Simulation summary

At the PET-OMat-S (machine-learned potential) level, Ba₂SiTe₄ in P2₁/m, No. 11 shows a formation energy of -1.07 eV/atom.

At the PBEsol+DMFT level, Ti₄Al₃ in P6/mmm, No. 191 ([11̄00]–[0001] shear strain: +4.5%) shows a largest lasting moment of a d shell in the paramagnet of 0.157 μB, a largest instantaneous moment of a d shell of 1.655 μB and a mass enhancement of the quasiparticles of 1.194.

At the r²SCAN level, AgBPbO₄ in I4̄, No. 82 shows a volume of 13.9 Å³/atom.

Experiment gives unstrained CaMoO4 (tetragonal scheelite, I41/a) a band gap of 3.79 eV (powder, UV-vis diffuse reflectance). At the r²SCAN level, scheelite-type CaMoO₄ in I4₁/a, No. 88 (+3% (110) biaxial strain) shows a calculated smallest direct gap of 3.762 eV.